When Cu1 Li1 Mg1 Sn1 (F-43m) is calculated with DFT (r2SCAN), the ΔHf is -0.14 eV per atom. When Al1 H6 K2 Na1 (Fm-3m) is calculated with r²SCAN+rVV10, the bulk modulus is 31 GPa. As measured, As4S5 (P21/m) has a density of 3.385 g/cm³ (uzonite). When As4S5 (P21/m) is calculated with HSE06+D3, the computed direct band gap is 2.74 eV, the D_calc is 3.58 g/cm³ and the decomposition energy (negative if stable) is 16 meV/atom. When Ag2 Pb1 Te2 (P-3m1) is calculated with DFT (r2SCAN), the D_calc is 7.84 g/cm³, the decomposition energy (negative if stable) is 19 meV/atom and the E_coh per atom is 2.86 eV per atom. When Ag1 Au3 I4 (C2) is calculated with HSEsol, the ΔHf is -0.13 eV per atom. Experimentally, KCuF3 (I4/mcm) has an ordered moment of 0.49 μB (for Cu, neutron diffraction). We ran hybrid DFT (HSE06) on a-type KCuF3 (I4/mcm) and found that its largest atomic magnetic moment is 0.81 μB, its magnetic polarization J is 0.00 T and its magnetic energy difference ΔE = E_other − EFM (lowest-energy other order) is -28 meV per magnetic atom. We ran DFT (r2SCAN) on V2CH (P3m1) and found that its D_calc is 5.45 g/cm³, its decomposition energy (negative if stable) is -24 meV/atom and its D(EF) is 0.45 per eV per atom. When Nb2O3F3 (Cm) is calculated with r²SCAN+rVV10, the largest atomic magnetic moment is 0.25 μB, the magnetic polarization J is 0.00 T and the magnetic energy difference ΔE = E_other − EFM (lowest-energy other order) is -7 meV per magnetic atom. When Be1 P2 Si1 (I-42d) is calculated with DFT (r2SCAN), the highest principal lattice thermal conductivity (LTC) at 300 K from an r2SCAN phonon BTE calculation is 131.02 W/m-K. In the lab, AlAs (F-43m) shows a volume of 22.67 Å³/atom (diffraction). When wurtzite aluminum arsenide is calculated with HSEsol, the V/N is 22.6 Å3/atom. When ordered In2Al2Sn0.5Si0.5Te4 (P-4) (temperature: 600, bands: hse06, carriers: electrons, doping: 19) is calculated with strained cells' levels (r²SCAN, without spin-orbit coupling), the conduction-band deformation potential is 2.5 eV. When Al3BC (P63cm) is calculated with DFT (r2SCAN), the bulk modulus is 152 GPa.